Simulation summary

Crystal	Space group	System	Method	Remark	Result	measured
tungstenite (tungsten(IV) sulfide)	P6₃/mmc, No. 194	-	PBE0	-	calculated widest gap in the density of states around E_F 2.216 eV; calculated HOMO-LUMO energy gap ΔE_HL 2.216 eV	band gap = 1.35 eV (indirect, bulk)
trigonal HfSnSSe₃	P3m1, No. 156	neutral Hf vacancy, 24-atom cell	PBE+D3(BJ)	doubtful	net magnetic moment of the simulation cell (spin only) 0.339 Bohr magnetons; highest spin moment of any atom 0.055 Bohr magnetons	-
Pt3Al	P4/mbm	Zn substituting for Pt (site 1 of 3), 4.17% Zn	DFT (r2SCAN)	doubtful: the cells may differ in a second way, such as a distortion that only some of them made, so their differences needn't come from the stated change	average distance from the dopant site to its 12 nearest neighbors 2.775 angstrom	-
orthorhombic zinc molybdenum nitride Zn₃MoN₄	Pmn2₁, No. 31	-	SevenNet-l3i5 (machine-learned potential)	-	average volume per atom 12.5 Å3/atom	volume = 12.33 Å³/atom (295 K, diffraction)
orthorhombic tungsten ruthenium oxide WRuO₄(100)	Cmmm, No. 65	10.1 Å film	DFT (PBEsol)	-	electronic density of states near the Fermi level (within about 0.2 eV) 0.604 states/eV per atom	-
orthorhombic ordered In₀.₅Al₀.₅P₀.₇₅Sb₀.₂₅	Amm2, No. 38	-	DFT (r2SCAN)	-	calculated energy band gap 0.98 eV	-
GaAl2SbAs2	I-4m2	(100) surface, 4.2 Å film	DFT (PBE)	-	E_surf 0.48 J m-2	-
orthorhombic KCO₂(010)	Pbam, No. 55	16.6 Å film	DFT (PBE)	-	average nearest-neighbor distance ⟨d_NN⟩ 1.650 angstrom; slab thickness between the outermost nuclei 15.08 angstrom; shortest interatomic contact 1.231 angstrom	-